According to r2SCAN meta-GGA, Na2HgS2 [C2/m, No. 12] has a calculated band gap of 2.13 eV.

According to HSE06 hybrid DFT, Pb2Sn3Te5 [R-3m] has a calculated band gap of 0.61 eV.

At the HSEsol level, RbKNaSb [P63mc] shows a calculated band gap of 0.89 eV.

According to HSE06 hybrid DFT, KBaPdAs [Pnma, No. 62] has a calculated band gap of 0.72 eV.

At the HSE06 hybrid DFT level, CoAuSe2Br4 [P21] shows a calculated band gap of 1.10 eV.

According to r2SCAN meta-GGA, CsYZn3Se5 [R3m] has a calculated band gap of 2.04 eV.

At the r²SCANh level, Li6SbAs [I41/amd, No. 141] shows a calculated band gap of 1.67 eV.

According to r²SCAN+rVV10, CaEu2H6 [P-62m, No. 189] has a calculated band gap of 0.18 eV.

According to GW (G0W0 from r²SCAN), MgIn2SiP4 [Pmn21, No. 31] (start: r²SCAN) has a calculated band gap of 2.59 eV.

At the HSE06 hybrid DFT level, LaCuZnAs2 [P3m1, No. 156] shows a calculated band gap of 0.43 eV.

According to HSE06 hybrid DFT, Zr4Bi3 [I-43d, No. 220] has a calculated band gap of 0.00 eV.

At the HSE06 hybrid DFT level, LiBS2O8 [C2, No. 5] shows a calculated band gap of 8.71 eV.

As measured, LiBO2 (P21/c) has an optical gap of 7.56 eV (vacuum-UV transmission cutoff). According to DD-r²SCANH, LiBO2 [I-42d] has a calculated band gap of 11.43 eV.

At the DFT (PBE) level, La2AuIn [Fm-3m, No. 225] shows a calculated band gap of 0.00 eV.

At the HSE06 hybrid DFT level, KGaO2 [P212121, No. 19] shows a calculated band gap of 4.92 eV.

According to GW (G0W0 from r²SCAN), La2GeI2 [P-3m1, No. 164] (start: r²SCAN) has a calculated band gap of 0.56 eV.

According to r2SCAN meta-GGA, CsCuCdS2 [I-4m2] has a calculated band gap of 1.47 eV.

At the r²SCAN+U+rVV10 level, WF3 [Im-3, No. 204] shows a calculated band gap of 3.61 eV.

At the r²SCAN+rVV10 level, Ac3SbS3 [R3c, No. 161] shows a calculated band gap of 1.03 eV.

According to HSE06 hybrid DFT, Rb2AgPdI6 [P21/c, No. 14] has a calculated band gap of 0.00 eV.

At the r2SCAN meta-GGA level, Mn6RhAl3 [R-3m] shows a calculated band gap of 0.00 eV.

At the DFT (PBE) level, Rh2Ir3Si3 [Pbam, No. 55] (NM calculation) shows a calculated band gap of 0.00 eV.

According to r2SCAN meta-GGA, CeThN3 [C2/m] has a calculated band gap of 0.62 eV.

According to r²SCAN+rVV10, BeMn4Se5 [I-4, No. 82] has a calculated band gap of 2.08 eV.

At the r²SCAN+rVV10 level, Mn2SeS [Pmc21, No. 26] shows a calculated band gap of 2.37 eV.

At the HSE06 hybrid DFT level, Cs2AuTlGe4 [Pmmn, No. 59] shows a calculated band gap of 0.46 eV.

At the HSE06 hybrid DFT level, normal spinel MgAl2O4 shows a calculated band gap of 7.24 eV.

According to HSE06 hybrid DFT, CsMgTaO4 [P-1, No. 2] has a calculated band gap of 5.67 eV.

At the r2SCAN meta-GGA level, NbO2I [Pnma, No. 62] shows a calculated band gap of 1.43 eV.

At the r²SCAN+U level, BeMnAl2O6 [Pmn21, No. 31] shows a calculated band gap of 2.62 eV.

At the r2SCAN meta-GGA level, MgAlZrN3 [R3m, No. 160] shows a calculated band gap of 2.03 eV.

At the HSE06 hybrid DFT level, Cs2HgTa2O7 [Imm2, No. 44] shows a calculated band gap of 2.41 eV.